DFT results

[r2SCAN+rVV10] TlNa2PS4 (space group I-42m, #121): energy of formation = -0.91 eV/atom
[r²SCAN] ordered HgS0.125Te0.875 (space group Fmm2, #42), vanadium replacing mercury (site 2 of 4), sublattice concentration 1/16: lattice constant a = 9.146 Å, lattice constant b = 18.45 Å, lattice constant c = 12.85 Å, mean distance from the doped site to its 4 nearest neighbours = 2.713 Å, change in volume per atom = -0.896 %
[r²SCAN] La3B2N4 (space group Immm, #71), F_N center, sublattice concentration 1/16: lattice constant a = 3.652 Å, lattice constant b = 6.416 Å, lattice constant c = 11.03 Å, mean distance from the doped site to its nearest neighbour = 2.229 Å, change in volume per atom = 0.791 %
[PBEsol] VBa2O4 (space group P21/c, #14), Se_O center (site 3 of 4), sublattice concentration 1/16: density of states within about 0.4 eV of the Fermi level = 0.379 states/eV per atom, spin polarisation near the Fermi level = 83.81 %, net spin moment of the cell = 4 μB, largest spin moment on one atom = 0.888 μB
[r²SCAN] MgLaY (space group I4mm), In substituting for Mg, 1 in 9: substitution energy = -1.04 eV
[PBEsol] HfNi2Ge2(100) (space group I4/mmm, #139), 7.6-Å-thick slab: density of states within about 0.2 eV of the Fermi level = 0.919 states/eV per atom
[r2SCAN+D3(BJ)+SOC] Ca3Mg2In3 (space group Immm), (100) surface, 11.7 Å film (remark: doubtful: it includes the strain energy of another functional's geometry): surface energy = 1.10 J/m2
[HSE06] Al3CuY2(11-20) (space group P3m1, #156), 6.6-Å-thick slab: work function = 3.91 eV
[WC] Zn4Cd2MgS7 (space group Cm, #8), V_S× center (site 6 of 7), 28-atom cell, chemical potentials of the pure elements (remark: doubtful: it includes the strain energy of another functional's geometry): defect formation energy = 3.49 eV
[HSE06] ordered Ga0.7Al0.3(110) (space group C2/m, #12), 3.8-Å-thick slab (remark: doubtful: it includes the strain energy of another functional's geometry): surface energy = 0.71 J/m2
[PBEsol] InNi5Ca (space group C2/m, #12): density of states within about 0.4 eV of the Fermi level = 1.062 states/eV per atom, spin polarisation near the Fermi level = -20.72 %, largest spin moment on one atom = 0.347 μB
[r²SCAN] AlPd5Ta (space group P4/mmm, #123), V_Al× center, 28-atom cell, chemical potentials of the pure elements: defect formation energy = 2.36 eV
[AK13] delafossite CuScO2 (space group R-3m, #166), Si_O center, sublattice concentration 1/14: computed widest gap near the Fermi level = 1.411 eV, computed gap between filled and empty levels = 0.027 eV; vs measured: undoped CuScO2 (3-layer polytype, R-3m): optical gap 3.88 eV (powder, UV-vis absorption spectra)
[r²SCAN] ZrGe(010) (space group Cmcm, #63), 20.1-Å-thick slab: surface energy = 1.48 J/m2
[r²SCAN] ordered In0.2Ga0.8As0.6Sb0.4(11-20) (space group R3m, #160), 6.3-Å-thick slab: mean distance to the nearest neighbour = 2.522 Å, distance between the film's outermost nuclei = 4.890 Å, shortest distance between two atoms = 2.422 Å
[PBEsol] La2Au3GaAl4 (space group P-4m2), Sn substituting for Al (site 2 of 3), 12.5% Sn: density of states within about 0.4 eV of the Fermi level = 0.430 states/eV per atom
[HISS] AlB2 (space group P6/mmm), (10-11) surface, 10.2 Å film: density of states within about 0.2 eV of the Fermi level = 0.068 states/eV per atom
[HSE06] Al2Cu3Y (space group P6/mmm, #191), N_i× center, 36-atom cell, chemical potentials of the pure elements (remark: doubtful: it includes the strain energy of another functional's geometry): defect formation energy = -0.62 eV
[r²SCAN] TaW4Mo (space group P21/m): density of states within about 0.4 eV of the Fermi level = 0.383 states/eV per atom
[PBEsol] ZnCu2SiSe4 (space group Pmn21, #31), Nb_Si center, sublattice concentration 1/4: net spin moment of the cell = 1 μB, largest spin moment on one atom = 0.617 μB
[r²SCAN] CuCs5As2(10-10) (space group R-3m, #166), 5.3-Å-thick slab: mean distance to the nearest neighbour = 3.049 Å, distance between the film's outermost nuclei = 6.571 Å, shortest distance between two atoms = 2.286 Å
[SG4] Ba4GeTeBr2 (space group P2/m): shear modulus (Hill average) = 12.22 GPa, Young's modulus (Hill average) = 30.70 GPa, Poisson's ratio (Hill average) = 0.257, longitudinal speed of sound in a polycrystal = 2.781 km/s, transverse speed of sound in a polycrystal = 1.591 km/s, elastic Debye temperature = 155.1 K
[r²SCAN] AlIn2N3 (space group P3m1, #156), V_Al× center (site 1 of 2), supercell size: 36 atoms: mean outward shift of the defect site's first shell of neighbours = 0.560 Å, largest shift of a host atom = 0.627 Å
[r²SCAN] B3As2Sb (space group I-4m2, #119), Sn_As center, sublattice concentration 1/10: lattice constant a = 3.517 Å, lattice constant c = 14.95 Å, mean distance from the doped site to its 4 nearest neighbours = 2.258 Å, change in volume per atom = 1.760 %